{"formula": "orthorhombic silicon(IV) sulfide", "xc": "r²SCAN+rVV10", "lattice constant a [Å]": 5.529, "lattice constant b [Å]": 9.558, "lattice constant c [Å]": 5.524, "measured": "a = 5.564 Å (structure determination, on the paper's own axes)"}
{"formula": "trigonal NaFeO6I", "sg": "P312", "xc": "DFT-r2SCAN", "lattice constant a [Å]": 4.985, "lattice constant c [Å]": 5.160, "density [g/cm³]": 4.512, "mean distance to the nearest neighbour [Å]": 1.939, "shortest distance between two atoms [Å]": 1.875}
{"formula": "monoclinic In2B5N7", "sg": "Cm", "case": "Cd_In (site 2 of 2), with 25% cadmium", "xc": "DFT-r2SCAN", "lattice constant a [Å]": 14.27, "lattice constant b [Å]": 2.666, "lattice constant c [Å]": 6.635, "mean distance from the doped site to its 4 nearest neighbours [Å]": 2.243, "change in volume per atom [%]": 0.171}
{"formula": "orthorhombic Nb2Tl5S4Cl9", "sg": "Immm", "case": "Hg_Tl (6-fold site), site fraction 1/10", "xc": "DFT-r2SCAN", "lattice constant a [Å]": 6.999, "lattice constant b [Å]": 9.916, "lattice constant c [Å]": 15.55, "mean distance from the doped site to its 6 nearest neighbours [Å]": 3.547, "change in volume per atom [%]": 1.006}
{"formula": "Ca2GaAl", "sg": "Cmcm", "case": "Pb substituting for Ga, 1 in 8", "xc": "DFT-r2SCAN", "lattice constant a [Å]": 9.302, "lattice constant b [Å]": 7.690, "lattice constant c [Å]": 5.582, "mean distance from the doped site to its 2 nearest neighbours [Å]": 2.913, "change in volume per atom [%]": 1.536}
{"formula": "cubic W3Al", "sg": "Pm-3n", "case": "In_Al, site fraction 1/8", "xc": "DFT-r2SCAN", "lattice constant a [Å]": 4.995, "mean distance from the doped site to its 12 nearest neighbours [Å]": 2.842, "change in volume per atom [%]": 1.080}
{"formula": "trigonal In2GaAs2Sb", "sg": "P-3m1", "case": "Si_Ga, site fraction 1/4", "xc": "DFT-r2SCAN", "lattice constant a [Å]": 3.948, "lattice constant c [Å]": 10.29, "mean distance from the doped site to its 6 nearest neighbours [Å]": 2.640, "change in volume per atom [%]": -0.660}
{"formula": "tetragonal Mg4In3Cd", "sg": "P4/mmm", "xc": "DFT-r2SCAN", "lattice constant a [Å]": 3.203, "lattice constant c [Å]": 17.33, "density [g/cm³]": 5.177, "mean distance to the nearest neighbour [Å]": 3.119, "mean distance from Cd to its 12 nearest neighbours [Å]": 3.115}